Relaxed structures from a DFT study of Hf on Ti's site in TiO2 (P42/mnm)

They can include metastable forms and reference structures, such as a clean host or a free molecule. Learned potentials proposed many of the starting structures, and made any amorphous part.

A periodic cell (HfO52Ti25, charge +2), relaxed in r2SCAN with forces of up to 0.20 eV/Å left:
78
Lattice="9.1927 0 -2.9531 0 4.5963 -8.8593 4.5963 9.1927 0" pbc="T T T"
O 7.52 5.441 -10.902
Ti 11.489 11.5 -10.359
O 10.109 8.316 -10.311
O 8.275 10.085 -10.292
O 10.082 12.859 -10.289
Ti 6.858 7.171 -10.227
Ti 4.634 4.701 -8.85
O 10.534 6.008 -8.877
O 3.211 7.802 -8.854
O 10.603 10.598 -8.852
O 7.739 12.426 -8.854
O 12.397 12.431 -8.869
O 1.405 6.045 -8.84
O 5.991 6.064 -8.83
O 7.875 7.771 -8.825
Ti 4.521 9.213 -8.835
Ti 9.229 9.249 -8.805
O 5.959 10.629 -8.841
Ti 9.334 4.44 -8.626
O 5.498 3.703 -7.398
O 3.7 5.497 -7.361
O 8.32 5.476 -7.371
Ti 2.295 6.885 -7.359
O 5.518 8.313 -7.408
O 10.111 8.32 -7.356
O 3.687 10.09 -7.366
O 8.301 10.11 -7.364
O 12.9 10.118 -7.43
Ti 6.932 11.527 -7.371
Ti 11.495 11.497 -7.427
O 0.868 3.732 -7.285
Ti 6.942 6.859 -7.316
Ti 4.661 9.192 -5.956
O 3.211 3.193 -5.895
O 7.796 3.248 -5.924
Ti 4.602 4.527 -5.924
O 6.022 5.972 -5.897
O 10.591 5.99 -5.925
O 3.201 7.789 -5.904
O 7.803 7.814 -5.883
Ti 9.254 9.2 -5.874
O 6.031 10.579 -5.879
O 10.611 10.627 -5.904
Ti 9.199 4.685 -5.771
O 12.903 10.151 -4.569
Ti 6.982 2.394 -4.514
O 3.691 5.497 -4.461
Ti 2.32 6.931 -4.456
Ti 11.473 6.86 -4.45
O 5.497 8.28 -4.463
Ti 2.382 2.179 -4.389
O 5.48 3.653 -4.398
O 10.091 3.7 -4.405
O 8.301 5.524 -4.394
Ti 6.843 6.891 -4.42
O 10.102 8.275 -4.422
O 8.422 10.133 -4.351
O 0.952 3.649 -4.329
O 1.449 1.372 -2.952
Ti 4.545 4.654 -3
O 5.991 5.974 -2.958
O 12.397 7.671 -2.979
O 3.184 7.788 -2.97
Ti 4.557 9.216 -3.036
O 3.195 3.211 -2.938
O 7.782 3.26 -2.946
Ti 9.21 4.588 -2.873
O 10.566 6 -2.938
O 7.799 7.769 -2.944
Ti 9.141 9.023 -2.898
O 6.309 1.196 -2.826
O 5.497 8.259 -1.602
O 3.743 0.919 -1.492
Ti 2.329 2.34 -1.484
O 5.45 3.734 -1.487
O 3.672 5.49 -1.487
Ti 6.865 6.851 -1.428
Hf 4.631 9.15 -0.077

A periodic cell (HfO52Ti25, charge +2), relaxed in r2SCAN with forces of up to 0.21 eV/Å left:
78
Lattice="9.1927 0 -2.9531 0 4.5963 -8.8593 4.5963 9.1927 0" pbc="T T T"
O 10.057 7.627 -10.881
Ti 6.893 6.963 -10.341
O 8.37 9.985 -10.342
Ti 11.457 11.415 -10.295
O 10.092 12.873 -10.331
O 8.234 5.519 -10.21
Ti 4.701 4.585 -8.853
O 3.299 7.775 -8.861
Ti 4.667 9.194 -8.857
O 10.58 10.517 -8.865
O 6.025 10.615 -8.861
O 7.849 12.344 -8.859
O 12.385 12.351 -8.87
Ti 9.237 4.688 -8.808
O 5.965 6.021 -8.842
O 10.657 6.008 -8.84
O 7.797 7.815 -8.849
O 1.173 6.404 -8.708
Ti 9.026 9.306 -8.666
O 5.516 3.684 -7.38
O 3.697 5.432 -7.395
O 8.297 5.508 -7.388
Ti 6.898 6.875 -7.372
O 5.518 8.308 -7.363
O 10.06 8.305 -7.386
O 3.717 10.095 -7.395
O 12.919 10.105 -7.38
Ti 11.532 11.496 -7.397
Ti 6.879 11.61 -7.396
O 0.954 3.754 -7.35
Ti 2.587 6.893 -7.276
Ti 11.455 6.919 -7.32
O 8.244 10.104 -7.295
O 3.22 3.197 -5.889
O 7.764 3.202 -5.922
Ti 4.622 4.538 -5.864
Ti 9.179 4.51 -5.934
O 5.997 5.994 -5.911
O 10.572 6.011 -5.916
O 7.808 7.777 -5.895
O 3.194 7.874 -5.868
Ti 4.637 9.27 -5.932
O 5.995 10.622 -5.907
O 10.561 10.579 -5.922
Ti 9.265 9.148 -5.8
Ti 2.298 2.253 -4.45
O 10.119 3.724 -4.508
O 8.275 5.465 -4.452
Ti 6.884 6.936 -4.468
O 12.856 10.127 -4.546
Ti 6.829 2.254 -4.438
O 0.905 3.687 -4.43
O 5.488 3.7 -4.419
O 3.725 5.525 -4.438
Ti 11.468 6.809 -4.41
O 5.517 8.302 -4.446
O 10.09 8.266 -4.383
O 8.296 10.077 -4.408
O 3.233 3.227 -2.972
O 7.728 3.184 -2.997
Ti 9.111 4.621 -3.048
Ti 4.63 4.705 -2.962
O 7.832 7.759 -2.959
Ti 4.619 9.197 -2.993
O 1.438 1.423 -2.933
O 5.999 1.374 -2.936
O 10.588 5.887 -2.927
O 6.017 6.006 -2.937
O 12.314 7.741 -2.942
O 3.209 7.779 -2.918
Ti 9.15 9.202 -2.887
Hf 13.644 9.194 -2.948
Ti 2.412 2.43 -1.556
O 5.515 3.722 -1.485
O 3.699 5.494 -1.465
Ti 6.917 6.936 -1.479
O 5.582 8.348 -1.487
O 3.645 0.88 -1.433

A periodic cell (HfO128Ti63, charge +2), relaxed in r2SCAN with forces of up to 0.17 eV/Å left:
192
Lattice="-9.1927 -9.1927 0 9.1927 -9.1927 0 0 -9.1927 11.8124" pbc="T T T"
O 1.371 -16.934 0.013
O 1.409 -12.379 -0.001
O -1.401 -10.589 0.001
O 3.212 -10.602 0
Ti 4.561 -9.325 0.015
Ti -4.606 -9.184 -0.001
Ti 0 -9.192 0.02
O 3.189 -5.964 0.003
Ti -4.606 -4.623 0.008
O 6.311 -7.987 0.105
O 7.511 -8.347 0.886
O 3.76 -8.27 1.44
Ti 2.289 -16.082 1.485
O -3.748 -14.662 1.451
O 0.914 -14.662 1.469
O -5.517 -12.862 1.474
O -0.904 -12.891 1.487
O 3.692 -12.896 1.48
Ti -6.885 -11.475 1.484
Ti -2.306 -11.485 1.466
Ti 2.308 -11.499 1.509
Ti 6.889 -11.538 1.469
O -3.717 -10.1 1.469
O 0.906 -10.102 1.47
O 5.501 -10.13 1.49
O -5.514 -8.292 1.479
O -0.893 -8.29 1.471
Ti -2.302 -6.895 1.464
Ti 2.314 -6.897 1.47
O -3.702 -5.509 1.478
O 0.911 -5.498 1.47
O -0.9 -3.721 1.481
Ti -2.318 -15.807 1.57
O -8.339 -10.046 1.565
O 1.323 -16.988 2.935
Ti 4.601 -13.796 2.947
O -3.211 -12.398 2.94
O -1.402 -10.591 2.941
O 3.205 -10.576 2.943
O 7.805 -10.57 2.938
Ti 0.005 -9.195 2.935
Ti 4.643 -9.139 2.949
O -3.2 -7.798 2.942
O 1.419 -7.804 2.936
O -1.398 -5.997 2.942
O 3.209 -5.987 2.947
Ti 0.007 -4.598 2.948
O -3.191 -16.925 2.956
O -1.319 -15.218 2.975
O 3.19 -15.2 2.965
Ti -4.614 -13.775 2.975
Ti 0.057 -13.744 2.957
O -7.795 -12.385 2.961
O 1.417 -12.381 2.959
O 6.006 -12.409 2.965
O -6.008 -10.595 2.963
Ti -4.605 -9.194 2.955
Ti 0.128 -18.543 3.186
O -0.89 -17.523 4.444
O 3.677 -17.496 4.428
Ti 2.289 -16.088 4.435
O -3.675 -14.685 4.415
O 0.914 -14.682 4.429
O 5.494 -14.695 4.423
O -5.485 -12.906 4.44
O -0.899 -12.895 4.418
O 3.702 -12.889 4.421
O 8.308 -12.877 4.426
Ti -6.843 -11.585 4.444
Ti -2.305 -11.496 4.415
Ti 2.345 -11.463 4.438
Ti 6.903 -11.482 4.429
O -3.699 -10.093 4.424
O 0.912 -10.097 4.404
O 5.515 -10.077 4.419
O -0.895 -8.29 4.401
O 3.711 -8.294 4.426
Ti -2.294 -6.886 4.391
Ti 2.304 -6.893 4.421
O 0.907 -5.5 4.424
O 0.943 -19.33 4.537
Ti -2.289 -16.139 4.487
Ti 0.011 -9.204 5.844
O -1.399 -19.778 5.919
O -3.18 -16.998 5.917
O 1.388 -16.994 5.918
O -5.979 -15.19 5.893
O -1.39 -15.2 5.914
O 3.196 -15.197 5.897
Ti -4.553 -13.836 5.931
Ti 0.008 -13.783 5.901
Ti 4.595 -13.782 5.883
O -7.768 -12.399 5.916
O -3.199 -12.4 5.895
O 1.412 -12.393 5.888
O 5.997 -12.388 5.899
O -5.972 -10.605 5.902
O -1.397 -10.598 5.883
O 3.219 -10.597 5.904
Ti -4.602 -9.2 5.905
Ti 4.599 -9.205 5.908
O -3.204 -7.792 5.879
O 1.403 -7.796 5.888
O -1.401 -5.989 5.887
Ti 0.004 -4.599 5.9
Ti -0.028 -18.341 6.035
Ti 6.869 -16.107 7.31
O 0.907 -10.101 7.322
O -0.911 -8.29 7.316
O -0.884 -22.067 7.372
Ti -2.294 -20.679 7.377
Ti 2.353 -20.658 7.375
O -3.695 -19.288 7.385
O 0.906 -19.287 7.401
O -5.486 -17.484 7.373
O -0.895 -17.479 7.434
O 3.709 -17.488 7.384
Ti -6.9 -16.098 7.368
Ti -2.3 -16.067 7.419
Ti 2.313 -16.094 7.391
O -8.286 -14.681 7.374
O -3.694 -14.707 7.394
O 0.906 -14.705 7.375
O 5.499 -14.694 7.363
O -5.485 -12.894 7.376
O -0.889 -12.896 7.376
O 3.705 -12.902 7.38
Ti -2.288 -11.489 7.362
Ti 2.294 -11.51 7.379
O -3.683 -10.079 7.383
Ti -0.026 -9.185 8.743
Ti 0.042 -22.934 8.841
O 1.422 -21.574 8.85
O -7.787 -16.984 8.831
O 7.802 -15.141 8.806
Ti 0.017 -13.81 8.849
Ti 4.625 -13.809 8.824
O -3.204 -12.418 8.828
O 1.412 -12.411 8.841
O -1.405 -10.61 8.843
O 3.201 -10.602 8.838
O -3.191 -21.603 8.861
O -1.399 -19.777 8.864
O 3.207 -19.763 8.874
Ti -4.611 -18.394 8.861
Ti 0.024 -18.407 8.929
Ti 4.645 -18.359 8.874
O -3.196 -16.991 8.864
O 1.433 -17.008 8.882
O 6.012 -16.953 8.852
O -5.999 -15.184 8.854
O -1.395 -15.197 8.865
O 3.212 -15.191 8.857
Ti -4.616 -13.781 8.875
O 8.293 -17.431 10.173
Ti 7.001 -15.972 10.224
O 0.908 -10.125 10.19
O 0.897 -23.872 10.323
O -0.883 -22.059 10.32
O 3.691 -22.084 10.336
Ti -2.302 -20.682 10.33
Ti 2.298 -20.707 10.316
O -3.712 -19.291 10.341
O 5.512 -19.31 10.328
O -5.513 -17.485 10.334
O -0.889 -17.486 10.347
Ti -6.897 -16.068 10.313
Ti -2.309 -16.093 10.342
Ti 2.328 -16.093 10.343
O -3.702 -14.698 10.332
O 0.918 -14.695 10.338
O -0.903 -12.931 10.314
O 3.696 -12.881 10.309
Ti -2.31 -11.563 10.307
Ti 2.294 -11.507 10.32
O 0.909 -19.301 10.355
O 3.803 -17.441 10.396
O 5.488 -14.725 10.362
Hf 0.01 -9.252 11.712
O -1.407 -24.32 11.799
Ti 0.015 -22.946 11.806
O -3.205 -21.59 11.805
O -6.043 -19.755 11.808
O -3.203 -16.992 11.811
O 1.427 -17.005 11.81
O -5.996 -15.192 11.806
O -1.4 -15.192 11.811
Ti 0.009 -13.807 11.805
Ti 4.545 -13.733 11.768
O -3.225 -12.421 11.811
O 1.368 -12.355 11.806
O -1.398 -10.733 11.776

A periodic cell (HfO52Ti25, charge +2), relaxed in HSE06 with forces of up to 0.10 eV/Å left:
78
Lattice="9.1927 0 -2.9531 0 4.5963 -8.8593 4.5963 9.1927 0" pbc="T T T"
O 7.504 5.471 -10.925
Ti 11.483 11.5 -10.361
O 10.097 8.319 -10.311
O 8.286 10.082 -10.291
O 10.074 12.864 -10.29
Ti 6.851 7.187 -10.232
Ti 4.646 4.724 -8.85
O 10.548 6.009 -8.871
O 3.207 7.8 -8.853
O 7.728 12.409 -8.851
O 12.387 12.418 -8.862
O 1.419 6.06 -8.837
O 5.996 6.068 -8.824
O 7.859 7.77 -8.831
Ti 4.515 9.21 -8.832
Ti 9.228 9.249 -8.802
O 5.967 10.632 -8.843
O 10.608 10.6 -8.846
Ti 9.346 4.425 -8.604
O 5.49 3.713 -7.396
O 3.706 5.49 -7.363
O 8.328 5.471 -7.367
O 5.504 8.324 -7.402
O 10.102 8.322 -7.357
O 3.696 10.083 -7.369
O 8.31 10.102 -7.365
O 12.903 10.112 -7.428
Ti 6.948 11.522 -7.374
Ti 11.49 11.494 -7.43
O 0.863 3.733 -7.262
Ti 2.295 6.88 -7.348
Ti 6.956 6.852 -7.312
Ti 4.679 9.199 -5.957
O 3.211 3.184 -5.897
O 7.79 3.244 -5.92
Ti 4.59 4.516 -5.929
O 6.028 5.986 -5.901
O 10.594 5.996 -5.918
O 3.192 7.781 -5.9
O 7.796 7.8 -5.886
Ti 9.264 9.192 -5.873
O 6.038 10.583 -5.877
O 10.611 10.632 -5.906
Ti 9.203 4.703 -5.758
O 12.904 10.151 -4.588
Ti 6.987 2.409 -4.531
O 3.698 5.488 -4.452
Ti 2.328 6.937 -4.456
O 5.495 8.286 -4.465
Ti 2.39 2.158 -4.385
O 5.472 3.667 -4.405
O 10.089 3.71 -4.406
O 8.308 5.52 -4.4
Ti 6.828 6.888 -4.428
Ti 11.474 6.853 -4.449
O 10.097 8.282 -4.424
O 8.41 10.112 -4.36
O 0.95 3.653 -4.329
O 1.459 1.381 -2.953
O 7.775 3.267 -2.955
Ti 4.548 4.658 -3.005
O 5.998 5.981 -2.963
O 12.375 7.671 -2.973
O 3.175 7.784 -2.972
Ti 4.55 9.221 -3.045
O 3.197 3.196 -2.937
Ti 9.206 4.581 -2.867
O 10.571 6.001 -2.936
O 7.798 7.763 -2.946
Ti 9.122 9.001 -2.895
O 6.327 1.213 -2.824
O 5.493 8.258 -1.614
O 3.75 0.906 -1.491
Ti 2.33 2.351 -1.486
O 5.447 3.739 -1.487
O 3.679 5.488 -1.489
Ti 6.859 6.841 -1.415
Hf 4.638 9.151 -0.075

A periodic cell (HfO52Ti25, charge +2), relaxed in DD-RSH-CAM with forces of up to 0.25 eV/Å left:
78
Lattice="9.1927 0 -2.9531 0 4.5963 -8.8593 4.5963 9.1927 0" pbc="T T T"
O 7.497 5.49 -10.931
Ti 11.481 11.497 -10.356
O 10.095 8.318 -10.309
O 8.286 10.081 -10.287
O 10.069 12.865 -10.297
Ti 6.844 7.187 -10.237
Ti 4.651 4.718 -8.852
O 10.557 6.004 -8.869
O 3.206 7.802 -8.853
O 7.724 12.403 -8.85
O 12.39 12.412 -8.858
O 1.425 6.062 -8.839
O 5.997 6.075 -8.828
O 7.844 7.779 -8.834
Ti 4.515 9.212 -8.829
Ti 9.235 9.243 -8.809
O 5.968 10.633 -8.843
O 10.609 10.604 -8.844
Ti 9.349 4.422 -8.608
O 5.49 3.716 -7.394
O 3.71 5.487 -7.369
O 8.335 5.469 -7.368
Ti 2.302 6.883 -7.351
O 5.498 8.328 -7.4
O 10.101 8.324 -7.358
O 3.698 10.083 -7.37
O 8.316 10.098 -7.366
O 12.908 10.106 -7.424
Ti 6.952 11.508 -7.373
Ti 11.491 11.495 -7.427
O 0.861 3.737 -7.258
Ti 6.955 6.851 -7.319
Ti 4.676 9.204 -5.953
O 3.214 3.178 -5.899
O 7.788 3.24 -5.917
Ti 4.584 4.522 -5.927
O 6.031 5.989 -5.903
O 10.594 5.998 -5.911
O 3.189 7.779 -5.898
O 7.796 7.792 -5.889
Ti 9.265 9.194 -5.873
O 6.043 10.585 -5.875
O 10.616 10.638 -5.903
Ti 9.207 4.699 -5.771
O 12.907 10.152 -4.595
Ti 6.992 2.404 -4.525
O 3.7 5.487 -4.45
Ti 2.324 6.932 -4.454
O 5.493 8.29 -4.468
Ti 2.395 2.168 -4.382
O 5.476 3.671 -4.413
O 10.085 3.718 -4.403
O 8.314 5.511 -4.401
Ti 6.83 6.884 -4.434
Ti 11.476 6.855 -4.442
O 10.089 8.282 -4.42
O 8.4 10.098 -4.363
O 0.95 3.655 -4.329
O 1.463 1.386 -2.953
O 7.77 3.274 -2.953
Ti 4.554 4.655 -3.005
O 6 5.983 -2.964
O 12.366 7.673 -2.969
O 3.173 7.779 -2.971
Ti 4.556 9.216 -3.043
O 3.2 3.194 -2.936
Ti 9.203 4.584 -2.865
O 10.571 6 -2.933
O 7.792 7.754 -2.946
Ti 9.112 8.996 -2.896
O 6.323 1.229 -2.826
O 5.49 8.257 -1.613
O 3.749 0.898 -1.489
Ti 2.326 2.351 -1.482
O 5.446 3.748 -1.484
O 3.681 5.486 -1.49
Ti 6.86 6.841 -1.419
Hf 4.632 9.152 -0.076
